Calculated properties

At the PBEsol level, TiMoCN (space group I-4m2) shows a DOS near E_F (about ±0.2 eV) of 0.558 states/eV per atom, an isotropic shear modulus μ (Hill approximation) of 149.6 GPa, a VRH Young's modulus of 389.4 GPa, an elastic constant C11 of 678.4 GPa, an elastic constant C12 of 153.2 GPa and an elastic constant C13 of 146.8 GPa.
According to PBEsol+D3(BJ), HgSrBaSb₂ (space group Cmc2₁) has a bulk modulus of 45 GPa.
According to r2SCAN, ZnAu₂GeS₄ (space group I4̄2m) has a formation energy from the elements of -0.29 eV/atom.
At the rev-vdW-DF2 level, AgCNS (space group R3m) shows a formation energy from the elements of 0.23 eV/atom. In experiments on AgCNS (C2/c), the formation enthalpy is 88 kJ/mol (298 K).